First-principles data

TaNbP2 [Imm2]; DFT-LDA; average volume per atom 15.4 Å³ per atom
HfZrTi2O8 [P2]; DFT (PBE); average volume per atom 13.1 Å³ per atom
GaAlNP [P3m1]; DFT (PBEsol); average volume per atom 15.0 Å³ per atom
Nb2Cu [P4/mmm]; DFT (PBE); average volume per atom 18.2 Å³ per atom
Au6CSi2 [P-62m], at p = 8 GPa; PET-OMat-S (machine-learned potential); average volume per atom 15.7 Å³ per atom
NiCuAl2 [R3m]; EAM (force field) (remark: doubtful: it relaxed to a cell whose proportions differ from the given one's by over 8%); average volume per atom 14.1 Å³ per atom
SnSi4C [P3m1], -1.6% biaxial strain in the (0001) plane; r2SCAN meta-GGA; average volume per atom 18.3 Å³ per atom
fluorite-type platinum dialuminide; WC; average volume per atom 17.4 Å³ per atom; vs observed: volume = 17.20 Å³/atom (diffraction)
CsInSeTe [Fmmm]; DFT (PBEsol); average volume per atom 35.4 Å³ per atom
Pb5Hf4ZrO15 [Cmm2], (001)-plane biaxial strain: +1%; DFT (PBE); average volume per atom 14.9 Å³ per atom
W3ReTe8 [P-6m2], at p = 4.5 GPa; rVV10; average volume per atom 24.5 Å³ per atom
MgSc2C2 [P-3m1]; rSCAN; average volume per atom 13.3 Å³ per atom
Ga5BN4As2 [P3m1]; optB88-vdW; average volume per atom 14.1 Å³ per atom
Sn3Ge9Si4 [P3m1]; DFT (PBEsol); average volume per atom 24.1 Å³ per atom
ZrTiN2 [R-3m], (0001)-plane biaxial strain: +1%; DFT-LDA; average volume per atom 10.5 Å³ per atom
Ba3TiO5 [I4/mcm], (110)-plane biaxial strain: -1%; PET-OMAD-S+D3(BJ) (machine-learned potential); average volume per atom 16.5 Å³ per atom